Simulation summary

compound, space group, system, method, remark, result, observed
ordered Mg0.75Cd0.25O, "Pmm2, No. 25", -, DFT-PBEsol, -, directional harmonic mean hole mass ⟨1/mh*⟩⁻¹ 0.988 m₀; GH 46.08 GPa; Hill-averaged Young's modulus 123.3 GPa; Voigt-Reuss-Hill Poisson ratio ν_VRH 0.338; isotropic aggregate VP 6.681 km s⁻¹, -
Cd6Te4SSe, "Cm, No. 8", -, DFT (r2SCAN), -, mean atomic volume 32 A^3/atom, -
Ag2ZrCl6, "R-3, No. 148", -1% biaxial strain in the (0001) plane, rVV10, -, strain energy 0.606 meV atom⁻¹; direction-averaged in-plane stress σip (positive for tension) -0.398 GPa, -
W2GaC, "P63/mmc, No. 194", at 4.5 GPa, MS-PBEl, -, "near-Fermi-level density of states (DOS, window half-width ≈ 0.2 eV) 0.511 states/eV per atom", -
ordered AuAlSe0.5S1.5, "P1, No. 1", -, mBEEF, doubtful: it includes the strain energy of another functional's geometry, ΔE_mix vs. P2/c AuAlS2 and P2/c AuAlSe2 9.031 meV atom⁻¹, -
ordered LaGaTe0.5Se1.5, "Pm, No. 6", -, hybrid DFT (HSE06), -, avg. NN distance (Se) 2.573 Å; avg. NN distance (Te) 2.849 Å, -
ScS2, C2/m, -, DFT (r2SCAN), -, density 3.069 g/cm³; mean nearest-neighbour (NN) spacing 2.396 Å; lattice constant a 8.568 Å; b-axis lattice constant 3.970 Å; lattice constant c 6.971 Å; β (conventional cell) 95.24 deg, -
CsSrBiBr6, "P312, No. 149", +0.8% biaxial strain in the (11-20) plane, DFT (r2SCAN), -, calculated minimum direct band gap 4.068 eV, -
Cs3AuC4N4, R3c, -, DFT-PBEsol, doubtful, directional harmonic mean hole mass ⟨1/mh*⟩⁻¹ 4.875 m₀, -
LaGaSe2, Pmn21, -, optB88-vdW, doubtful, effective mass of electrons 0.59 m₀, -
HfSn2GeO8, "P2/m, No. 10", -, hybrid DFT (HSE06), -, mean atomic volume 11 A^3/atom, -
YInSc2Ga2N6, "Cm, No. 8", -, PET-OMat-S (machine-learned potential), without LO-TO splitting, highest-frequency Γ mode without LO–TO splitting 686 cm⁻¹, -
H, "Pa-3, No. 205", at 3 GPa, SCAN+rVV10, "doubtful: the pseudopotential, basis or grid may have caused an error", mean atomic volume 7 A^3/atom, -
Y6C3Se2S, "C2/m, No. 12", "+1.5% biaxial strain in the (001) plane, other dimensions held", DFT-PBEsol, without LO-TO splitting, highest-frequency Γ mode without LO–TO splitting 437 cm⁻¹, -
AgGaO2, "I-42d, No. 122", -, PET-OMAD-S (machine-learned potential), doubtful: the cell is unstable against strain in DFT, incompressibility 112 GPa, "AgGaO2 (delafossite, R-3m): bulk modulus 172 GPa (powder, high-pressure X-ray diffraction)"
ZrV2S3Se3, "P3m1, No. 156", -, DFT (LDA), -, net magnetic moment μ 0.2 μB per atom, -